First-principles data

When VLaO4 (I41/amd) is measured, a = 7.457, c = 6.548 Å (powder).
Task: estimate the PBE result for tetragonal VLaO4 (space group #141).
Answer: a-axis length 7.530 angstrom, lattice parameter c 6.562 angstrom, crystal density 4.531 g/cc, mean nearest-neighbour (NN) spacing 1.853 angstrom and min. internuclear distance 1.725 angstrom

In the lab, Ga2AlN3 (alloy, P63mc) shows a band gap of 4.09 eV (film, photoluminescence peak).
Q: What does B3LYP give for Ga2AlN3 (space group Cm)?
A: The calculated electronic band gap is 4.12 eV.

Task: estimate the PBEsol result for GaSb (space group #119).
Answer: V/N 22.8 A^3/atom

Q: What does PBE+D3(BJ) give for sulfur-site nitrogen (N_S) (site 4 of 4) in ReMo2WS8 (space group #44) (6.25% N doping)?
A: The a-axis length is 3.128 angstrom, the unit cell dimension b is 24.09 angstrom, the lattice parameter c is 5.405 angstrom, the mean dopant-site bond length (CN = 3) is 2.036 angstrom and the relative change in mean atomic volume is -1.342 %.

Task: estimate the PBE result for the (100) facet of NbSiAs (space group #129) (8.8 Å slab).
Answer: work function 4.49 eV

Q: What does PBE give for the (100) facet of AlIn6 (space group #12) (11.7 Å slab)?
A: The mean nearest-neighbour (NN) spacing is 3.132 angstrom, the distance between the top and bottom atomic planes of the slab is 9.758 angstrom and the min. internuclear distance is 3.011 angstrom.

Q: What does PBE give for the (100) facet of MnCaSi (space group #129) (5.9 Å slab)?
A: The surface energy per unit area is 1.19 J m-2.

Q: What does PBE+D3(BJ) give for the (11-20) facet of ordered LaGa0.5Al0.5O3 (space group #148) (10.8 Å slab)?
A: The CBM depth below vacuum is 2.81 eV.

Task: estimate the HSE06 result for an ultrathin sheet of SnSe2.
Answer: ionization potential 6.49 eV

Q: What does LAK give for the (100) facet of Al2GaSb3 (space group #44) (8.7 Å slab)?
A: The CBM depth below vacuum is 3.92 eV.

Task: estimate the PBEsol result for the (100) facet of NbRuO4 (space group #65) (9.7 Å slab).
Answer: mean nearest-neighbour (NN) spacing 1.936 angstrom, distance between the top and bottom atomic planes of the slab 8.876 angstrom and min. internuclear distance 1.820 angstrom

Q: What does PBEsol give for Al2Ga (space group #12)?
A: The near-Fermi-level density of states (DOS, window half-width ≈ 0.4 eV) is 0.399 states/eV per atom.